With phonons alone in r2SCAN, at 300 K, we obtain for V8O in P42/mnm a r2SCAN electron mean free path at 300 K, including any spin-orbit correction of 3.0 nm and a phonon-limited electrical resistivity at 300 K of 40.33 μΩ cm. With r2SCANh, we obtain for Ag₂ZnSiSe₄ in No. 82 an electronic dielectric constant of 6.51, a frequency of the lowest Γ-point optical mode of 24 1/cm and a highest Γ-point phonon frequency including LO–TO splitting of 423 1/cm. With phonons alone in r2SCAN, at 300 K, we obtain for Sc₄N₃ in No. 166 a r2SCAN electron mean free path at 300 K, including any spin-orbit correction of 12.0 nm and a phonon-limited electrical resistivity at 300 K of 23.14 μΩ cm. With DFT (PBEsol), we obtain for TaGe in P213 a volume per atom of 16.4 A^3/atom. With TASK, we obtain for InAl3N4 in Cm a computed offset of the lowest direct gap above the band gap from the TASK meta-GGA of 0.00 eV. Calculations on UZrC₂ in No. 166 with DFT (r2SCAN) yield a largest atom-resolved magnetic moment of 0.84 μ_B, a magnetic polarization J of 0.00 T, an unsigned degree of spin polarisation at EF of 0.00 % and an energetic preference for ferromagnetism over the lowest-lying alternative ordering of -21 meV per magnetic atom. Calculations on BiRu₂O₆ in No. 162 with DFT (r2SCAN) yield a ΔEf of -1.17 eV atom⁻¹. With r2SCANh, we obtain for Au(NO₂)(NO₃)₄ in No. 14 a net magnetic moment μ of 0.00 μB per atom. Calculations on Hg₃BeTe₄ in No. 215 (temperature: 300, mass of: Hg, mass: 112.4) with Boltzmann equation in r2SCAN+rVV10, with Hg's mass set to 112.4 yield a wave-like tunneling fraction of the lattice thermal conductivity at 300 K from the Boltzmann transport equation in r2SCAN with the mass of one element altered of 15.32 %, a four-phonon scattering fraction for heat-carrying modes at 300 K from the Boltzmann transport equation with r2SCAN and an altered atomic mass for one element of 33.9 %, a phonon MFP at 50% κL accumulation at 300 K from the r2SCAN BTE with the atomic mass of one element modified of 11.5 nm, a lattice thermal conductivity along the a axis at 300 K from the Boltzmann transport equation in r2SCAN with the atomic mass of one element changed of 0.95 W/m-K, a κl,b (300 K, BTE, r2SCAN, mass substitution on one element) of 0.95 W/m-K and a κph ∥ c (300 K, phonon BTE, DFT-r2SCAN, modified mass for one element) of 0.95 W/m-K. Calculations on LiAgGa in No. 187 with DFT (r2SCAN) yield a computed band gap Eg of 0.00 eV. With hybrid DFT (HSE06), we obtain for Zr₂ON₂ in No. 73 a computed smallest direct band-gap energy Eg,dir of 2.88 eV. Calculations on K₂SnS₃ in No. 2 with DFT (r2SCAN) yield an electronic dielectric permittivity εel (r2SCAN meta-GGA) of 3.59. Calculations on LiMgPdSn in No. 216 with DFT (r2SCAN) yield a volume per atom of 16.9 A^3/atom. As measured, LiMgPdSn (F-43m) has a volume of 16.54 Å³/atom (diffraction). With DFT (r2SCAN), we obtain for Mg2Ge3O8 in C2/m an electronic dielectric permittivity εel (r2SCAN meta-GGA) of 3.30. Calculations on Ca₄MnS₅ in No. 82 with derived from displacements and Berry phases for the dielectric response (r2SCAN+rVV10) yield an average polar-mode frequency ⟨ω⟩ of 271 1/cm. With DFT (r2SCAN), we obtain for CaBeTe₂ in No. 43 a computed band gap Eg of 1.85 eV.